First-principles data

BaPbZr2O6 (Pmm2, no. 25); MACE-MPA-0 (machine-learned potential); bulk modulus B_0: 137 GPa
ScNiZn (Cmcm); DFT-PBEsol; bulk modulus B_0: 117 GPa
HfCo2NiSi4 (Pm); SevenNet-0 (machine-learned potential); bulk modulus B_0: 152 GPa
CsRbClI (P4mm); MACE-MPA-0 (machine-learned potential); bulk modulus B_0: 7 GPa
Nb3MoN4 (Pm-3m); DFT-PBE; bulk modulus B_0: 314 GPa
MnPd2Sb (Pm-3m); DFT-PBE; bulk modulus B_0: 120 GPa
alpha-molybdenum diboride; DFT (r2SCAN); bulk modulus B_0: 314 GPa [measured: bulk modulus 317 GPa (powder, synchrotron XRD in a diamond anvil cell to 32.1 GPa)]
SrRuSe3 (Pm-3m, no. 221); SevenNet-l3i5 (machine-learned potential); bulk modulus B_0: 61 GPa
indium antimonide; DFT-PBEsol; bulk modulus B_0: 43 GPa [measured: bulk modulus 47 GPa (zincblende)]
Ba3PbO (Pm-3m, no. 221), in the Sr3PbO lattice; DFT-PBEsol; bulk modulus B_0: 82 GPa
A-type lutetia; MACE-MPA-0 (machine-learned potential); bulk modulus B_0: 165 GPa [measured: Lu2O3 (Ia-3): bulk modulus 139 GPa (293 K)]
Ba2ZrNbO6 (P4/mmm, no. 123); MACE-MPA-0 (machine-learned potential); bulk modulus B_0: 151 GPa
InN (F-43m); rev-vdW-DF2; bulk modulus B_0: 123 GPa [measured: InN (wurtzite, P63mc): bulk modulus 125 GPa (X-ray diffraction)]
GaAlO3 (R32, no. 155); MACE-MPA-0 (machine-learned potential); bulk modulus B_0: 223 GPa
Ti2VPt (Fm-3m, no. 225); PET-OMat-S (machine-learned potential); bulk modulus B_0: 155 GPa
MnFePt3Ni3 (P4mm, no. 99); SevenNet-l3i5 (machine-learned potential); bulk modulus B_0: 268 GPa